Simulation summary

crystal & space group & case & theory & remark & highest optical phonon frequency at Γ [cm^-1] & lab value \\
\hline
BaAg2Sn2 & I4/mmm & -0.75% biaxial strain in the (100) plane & r²SCAN & without LO-TO splitting & 156 & - \\
β-magnesium silicide & - & +3% biaxial strain parallel to (110) & GGA-PBEsol & without LO-TO splitting & 277 & unstrained Mg2Si (Fm-3m): highest zone-centre phonon 267 cm⁻¹ (at 300 K) \\
In2Al3As2Sb3 & R3m & - & GGA-PBEsol & without LO-TO splitting & 347 & - \\
Cd2 Hg2 Mg1 Se5 & R3m & - & r²SCAN & without LO-TO splitting & 292 & - \\
Cd2 Hg2 S5 Zn1 & Imm2 & - & GGA-PBEsol & without LO-TO splitting & 294 & - \\
CsKSe & P42/mmc & - & r²SCAN & without LO-TO splitting & 118 & - \\
Cr3 N1 & P6322 & -4.5% biaxial strain parallel to (0001) & GAM & without LO-TO splitting & 716 & - \\
Ge1 O4 Ti1 & I-4m2 & with the lattice vectors of TiSnO4 & r2SCAN+D3(BJ)-ATM & without LO-TO splitting & 626 & - \\
Ag2BiGaS4 & I-4 & on the lattice of Ag2BiGaSe4 & MACE-MPA-0 (machine-learned potential) & without LO-TO splitting & 258 & - \\
Pt1 Ta5 & Cmmm & - & r²SCAN & without LO-TO splitting & 186 & - \\
Hg5 S1 Se3 Te1 & Imm2 & - & PET-OMat-S (machine-learned potential) & without LO-TO splitting & 207 & - \\
R-niobium pentoxide & - & +1% [010] uniaxial strain & r²SCAN & without LO-TO splitting & 823 & unstrained Nb2O5 (N, C2/m): highest zone-centre phonon 995 cm⁻¹ (298 K) \\
ordered Al0.875In0.125 & Fm-3m & - & PET-OMAD-S (machine-learned potential) & without LO-TO splitting & 291 & - \\
ordered Al0.5Sc0.5N & C2/m & biaxially strained by +3% in the (100) plane, cell otherwise fixed & GGA-PBEsol & without LO-TO splitting & 708 & - \\
Ga5 In2 P6 Sb1 & R3m & with the lattice vectors of In2Ga5As6Sb & PET-OMAD-S (machine-learned potential) & without LO-TO splitting & 326 & - \\
Ga1 Rh1 Ru1 Ta1 & F-43m & - & r²SCAN & without LO-TO splitting & 188 & - \\
ordered ScSe0.5Te0.5 & P63/mmc & - & GGA-PBEsol & without LO-TO splitting & 256 & - \\
wurtzite AlP & P63mc & at 3 GPa & GGA-PBEsol & without LO-TO splitting & 451 & - \\
Al3 Cu2 Pd1 Sc1 Zr2 & Amm2 & - & PET-OMAD-S (machine-learned potential) & without LO-TO splitting & 333 & - \\
Li2BaI4 & C2/m & - & LC-ωPBE & without LO-TO splitting & 311 & - \\
Ag2 Ga1 Sr1 & R-3m & - & PET-OMAD-S (machine-learned potential) & without LO-TO splitting & 171 & - \\
Cl4 Li1 Sc1 & P2/m & - & optB88-vdW & without LO-TO splitting & 370 & - \\
ZrCoNiZn & F-43m & +1% uniaxial strain along [111], other dimensions held & GGA-PBEsol & without LO-TO splitting & 230 & - \\
lead diselenide (PbSe2) & Pa-3 & - & MACE-MPA-0 (machine-learned potential) & without LO-TO splitting & 222 & - \\